We ran ωB97X on YCd2SbO6 [R3] and found that its calculated VBM–CBM gap is 8.48 eV.

We ran PET-OMAD-S (machine-learned potential) on MgBeSe2 [I-42d] (remark: without LO-TO splitting) and found that its highest Γ-point phonon frequency is 502 cm⁻¹.

We ran HSE06 hybrid DFT on MgLiAgTiSe4 [I-4] and found that its me* is 0.84 m₀.

When Ta4Au [I4/m] (+2% biaxial strain in the (110) plane, other dimensions held) is calculated with PET-OMAD-S (machine-learned potential), the strain energy is 16.91 meV per atom and the direction-averaged in-plane stress σip (positive for tension) is 7.412 GPa.

When CdAlSbSe [R3m] is calculated with optB88-vdW, the E_form is -0.49 eV per atom.

We ran HSE06 hybrid DFT on CuScSi2O6 [R32] and found that its E_form is -2.42 eV per atom.

When RbKIn2PbSn [Imm2] is calculated with MACE-MPA-0 (machine-learned potential), the shear modulus (VRH average) is 7.61 GPa, the E_Hill is 19.42 GPa, the maximum phonon frequency at Γ (simulation cell) is 111.5 cm⁻¹, the alloy formation enthalpy from the P4mm parent compounds Rb2In2PbSn and K2In2PbSn is 0.879 meV per atom, the VRH Poisson's ratio is 0.276 and the polycrystalline longitudinal elastic wave velocity vl is 2.200 km/s.

Measurements on unstrained NbSe2 (R3m) find a volume of 21.62 Å³/atom (diffraction). We ran r²SCAN+D3(BJ) on 3R-niobium diselenide [R3m] (-1.5% uniaxial strain along [11-20]) and found that its mean atomic volume is 21.9 Å3/atom.